- chlorargyrite (silver chloride), (001) slab, film thickness 8.2 Å: r2SCAN theoretical band gap 1.62 eV; vs expt.: bulk AgCl (face-centred cubic, Fm-3m): band gap 3.3 eV
- CsAuC2 (P4/mmm), (110) surface, 16.7 Å film: TASK theoretical band gap 2.76 eV
- Y2Mo2Ge2C (C2/m), (100) surface, 9.2 Å film: HSE06 theoretical band gap 0.00 eV
- cesium lead tin telluride Cs2PbSn2Te4 (C2/m, monoclinic): HSE06 theoretical band gap 1.10 eV
- SrZnSb2 (Pnma), (010) surface, 10.9 Å film: HSE06 theoretical band gap 0.00 eV
- monoclinic tungsten diphosphide, (100) slab, film thickness 11.1 Å: SCAN+rVV10 theoretical band gap 0.00 eV; vs expt.: bulk WP2 (Cmc21): band gap 0 eV (a metal, no gap)
- BiSb5SeTe8 (Cm, monoclinic), 2D form, 1L nanosheet: HSE06+D3 theoretical band gap 1.07 eV
- HfSbSe4 (C2/m, monoclinic), 2D form, 4L: r2SCAN-L theoretical band gap 0.00 eV
- calcium magnesium boride Ca3MgB16 (Pm, monoclinic): HSEsol theoretical band gap 0.25 eV
- intermetallic Ag3Rh3Co6Al4 (Cm, monoclinic): HSEsol theoretical band gap 0.00 eV
- intermetallic HfAgZn (I4mm, tetragonal): LDA theoretical band gap 0.00 eV
- orthorhombic silver indium selenide, (100) slab, film thickness 3.7 Å: HSE06 theoretical band gap 2.91 eV; vs expt.: bulk AgInSe2 (chalcopyrite, I-42d): band gap 1.24 eV
- InAsF6 (R-3, rhombohedral), (11-20) slab, film thickness 3.8 Å: r2SCAN theoretical band gap 4.74 eV
- potassium arsenide KAs (P212121, orthorhombic), (001) slab, film thickness 11.5 Å: HISS theoretical band gap 1.48 eV
- Pt2Ni2Cu5Al (C2), (100) surface, 4.2 Å film: HISS theoretical band gap 0.00 eV
- Al3B2P4As (Cm, monoclinic): HISS+SOC theoretical band gap 1.57 eV
- intermetallic NbRh, (101)-oriented film, around 11 angstroms thick, outermost niobium swapped out for tantalum: HSE06 theoretical band gap 0.00 eV
- manganese copper nitride Mn2Cu2N (P4/mmm, tetragonal): HSE06 theoretical band gap 0.00 eV
- magnesium iridium silicide Mg2IrSi2 (P4/mbm, tetragonal), (100) slab, film thickness 12.4 Å: HSE12s+SOC theoretical band gap 0.00 eV
- Ta2WTiC4, (100) film, about 9 Å thick, with Zr for the outermost Ti: PBEsol theoretical band gap 0.00 eV
- platinum zinc aluminum silicide Pt2Zn4AlSi (P-6m2, hexagonal): PBEsol theoretical band gap 0.00 eV
- intermetallic YHf2Rh3 (P4/mmm, tetragonal), (101) slab, film thickness 9.2 Å: HISS theoretical band gap 0.00 eV
- InAlPAs (Cm): HSE06 theoretical band gap 1.94 eV
- Ti5Pd (Cmmm), (100) surface, 8.7 Å film: r2SCAN+SOC theoretical band gap 0.00 eV